PBEsol run on Pb3Zn3Se5Te in P3m1, trigonal finished: formation enthalpy = -0.40 eV atom⁻¹
rSCAN run on PdAsSe in P2_13, cubic (remark: doubtful: it includes the strain energy of another functional's geometry) finished: formation enthalpy = -0.38 eV atom⁻¹
LDA run on Sn2PtS6 in P-3m1, trigonal (remark: doubtful: it includes the strain energy of another functional's geometry) finished: formation enthalpy = -0.52 eV atom⁻¹
OFR2 run on Y3O2 in R-3m finished: formation enthalpy = -2.34 eV atom⁻¹
r²SCAN run on BaLaMnRuO6 in I-4, tetragonal finished: formation enthalpy = -2.52 eV atom⁻¹
mBEEF run on Pd5Sn2 in P4/mmm finished: formation enthalpy = -0.58 eV atom⁻¹
r²SCAN run on yttrium dicarbide in C2/m, monoclinic finished: formation enthalpy = -0.47 eV atom⁻¹; vs measured: YC2 (I4/mmm): formation enthalpy -98.01 kJ/mol (High-temperature mass spectrometry of De Maria et al.)
PBEsol run on Cs2InBr5 in P4/mmm, tetragonal finished: formation enthalpy = -1.50 eV atom⁻¹